{"formula": "ordered W0.5Mo0.5SSe", "sg": "P-6m2, #187", "case": "Fe_{Mo} center, substituted fraction x = 1/4", "xc": "PBE+D3(BJ)", "total spin moment m_s of the cell [μB]": 2.016, "largest atomic spin magnetic moment [μB]": 1.846}
{"formula": "TaN", "sg": "P-62m, #189", "case": "C_{N} center, substituted fraction x = 1/18", "xc": "GGA-PBEsol", "unit cell dimension a [Å]": 5.195, "unit-cell edge length c [Å]": 2.899, "average distance from the impurity site to the 5 nearest atoms [Å]": 2.132, "atomic volume change ΔΩ/Ω_0 [%]": 0.272}
{"formula": "B2 NiAl", "sg": "Pm-3m, #221", "case": "(110) facet, 12.1 Å thick film", "xc": "GGA-PBEsol", "near-Fermi-level density of states (DOS, window half-width ≈ 0.2 eV) [states/eV per atom]": 0.434}
{"formula": "fcc Ti", "case": "(111) facet, 4.7 Å thick film", "xc": "GGA-PBE", "mean NN distance [Å]": 2.662, "slab thickness between the outermost nuclei [Å]": 2.066, "minimum atomic pair distance r_min [Å]": 2.662}
{"formula": "AgNO2", "sg": "Imm2, #44", "case": "2D form, thickness 1 layer", "xc": "MACE-MPA-0+D3(BJ) (machine-learned potential)", "formation energy from the elements [eV per atom]": -0.16}
{"formula": "AgNO3", "sg": "R3c, #161", "xc": "LDA", "calculated largest gap near E_F [eV]": 1.421, "calculated E_LUMO − E_HOMO [eV]": 1.421}
{"formula": "RuNiSi4", "sg": "P4/mmm, #123", "case": "(101) facet, 9.5 Å thick film", "xc": "r²SCAN", "near-Fermi-level density of states (DOS, window half-width ≈ 0.2 eV) [states/eV per atom]": 0.490}
{"formula": "wurtzite GaSb", "sg": "P63mc", "case": "(10-10) surface, 14.9 Å film", "xc": "GGA-PBEsol", "electron affinity χ [eV]": 4.05, "experiment": "GaSb (F-43m): electron affinity 4.06 eV (approximate value)"}
{"formula": "Sr2HfO4", "sg": "Pbam, #55", "xc": "GGA-PBE", "unit cell dimension a [Å]": 6.090, "b [Å]": 10.36, "unit-cell edge length c [Å]": 3.379, "calculated density [g/cm^3]": 6.509, "mean NN distance [Å]": 2.228, "minimum atomic pair distance r_min [Å]": 2.078}
{"formula": "Si2N2O", "sg": "Cmc21, #36", "case": "(110) facet, 14.1 Å thick film", "xc": "CHGNet 0.3.0 (machine-learned potential)", "specific surface energy [J/m2]": 1.57}
{"formula": "ZnGeCl6", "case": "Ge_{Zn}^0 center in a sheet, simulation box of 32 atoms", "xc": "HSE03", "valence band maximum below the vacuum level [eV]": 7.29}
{"formula": "cubic BaTiO3", "case": "V_{O}^0 center, 40-atom cell, μ_i = μ_i(pure element)", "xc": "rSCAN", "remark": "doubtful: it includes the strain energy of another functional's geometry", "E_f [eV]": 5.81}
{"formula": "Ge7C", "sg": "P3m1", "case": "neutral C-on-Ge antisite (site 3 of 7), 32-atom cell", "xc": "LDA", "near-Fermi-level density of states (DOS, window half-width ≈ 0.4 eV) [states/eV per atom]": 0.132}
{"formula": "Mg2Cd2ZnHgO6", "sg": "Cm, #8", "xc": "LDA", "ΔH_mix relative to MgCdZnO3 (Cm) and MgCdHgO3 (Cm) [meV/atom]": 3.801}
{"formula": "Hf2SnS6", "sg": "C2/m, #12", "xc": "SevenNet-l3i5+D3(BJ) (machine-learned potential)", "Voigt–Reuss–Hill shear modulus [GPa]": 25.77, "Young's modulus (Voigt–Reuss–Hill average) [GPa]": 64.45, "Voigt-Reuss-Hill Poisson ratio ν_VRH": 0.251}
{"formula": "ordered Mg0.5Zn0.5O", "sg": "P3m1, #156", "case": "(11-20) facet, 8.2 Å thick film", "xc": "GGA-PBEsol", "mean NN distance [Å]": 1.923, "slab thickness between the outermost nuclei [Å]": 6.579, "minimum atomic pair distance r_min [Å]": 1.867}
{"formula": "TaCl2I2", "sg": "Immm", "xc": "r²SCAN+D3(BJ)", "calculated largest gap near E_F [eV]": 1.366, "calculated E_LUMO − E_HOMO [eV]": 1.366}
{"formula": "half-Heusler ScPdSb", "sg": "F-43m", "case": "(110) surface, 4.4 Å film", "xc": "r²SCAN", "specific surface energy [J/m2]": 1.24}
{"formula": "ordered Cd0.5Zn0.5Se", "sg": "R3m, #160", "case": "(11-20) facet, 6.2 Å thick film", "xc": "HSE06@PBE", "calculated smallest valence-to-conduction band gap at the same k-point [eV]": 2.556, "experiment": "bulk Cd0.5Zn0.5Se (alloy, F-43m): band gap 2.1 eV (experimental value quoted from Adachi's 2009 compilation)"}
{"formula": "Zn2STe", "sg": "P3m1", "case": "(11-20) surface, 8.1 Å film", "xc": "HSE06@PBE", "calculated smallest valence-to-conduction band gap at the same k-point [eV]": 2.855}
{"formula": "TaV", "sg": "P21/m, #11", "case": "(100) facet, 11.0 Å thick film", "xc": "RPBE", "workfunction [eV]": 3.08}
{"formula": "ordered In0.5Ga0.5Se", "sg": "P3m1, #156", "case": "2D form, 2-layer stack", "xc": "LDA", "remark": "doubtful", "valence band maximum below the vacuum level [eV]": 5.80}
{"formula": "MnS", "sg": "I-4m2", "case": "under +2% of biaxial strain in the (001) plane", "xc": "GGA-PBE", "unit cell dimension a [Å]": 3.996, "unit-cell edge length c [Å]": 5.220}
{"formula": "ordered InSe0.25S0.75", "sg": "Pm, #6", "xc": "optB86b-vdW", "conduction-band effective mass [mₑ]": 0.22}